First-principles data

DFT-PBEsol predicts that ordered Al0.75Ga0.25O in #5 has a calculated band gap of 2.14 eV. HSE03 gives a (11-20) slab of hexagonal gadolinium oxysulfide in #164 (7.6 Å slab) a calculated band gap of 3.18 eV. As measured, bulk Gd2O2S (P-3m1) has an optical gap of 4.6 eV (roughly, at an unstated temperature). DFT (LDA) gives a (001) slab of CrNi4 in #87 (6.9 Å slab) a calculated band gap of 0.00 eV. HISS predicts that a (100) slab of Co2NiSi2Ti in #31 (5.4 Å slab) has a calculated band gap of 0.00 eV. DFT-HSE06 predicts that a thin (110)-oriented layer of Fe3Ni2Pt (≈7-Å-thick layer with the outermost Fe substituted by Ru, indices in the ordered crystal's lattice basis) has a calculated band gap of 0.00 eV. DFT-HSE06 predicts that a sheet of MoSTe in Imm2 (2 layers) has a calculated band gap of 1.47 eV. HISS gives the (101) surface of Co3PdNi2 in P4/mmm (7.3 Å film) a calculated band gap of 0.00 eV. DFT-HSE06 predicts that the (11-20) surface of BaNiO3 in P63mc (5.6 Å film) has a calculated band gap of 3.04 eV. HISS gives ISY in #59 a calculated band gap of 4.08 eV. DFT-r2SCAN gives a (100) slab of CdHg2STe2 in #44 (8.9 Å slab) a calculated band gap of 0.75 eV. DFT-r2SCAN predicts that CaCu2NaS4Y in #111 has a calculated band gap of 1.61 eV. HSEsol+SOC predicts that a thin (100)-oriented layer of NSb2Sr4 (around 10 Å in thickness, indices relative to the ordered structure's axes) has a calculated band gap of 0.00 eV.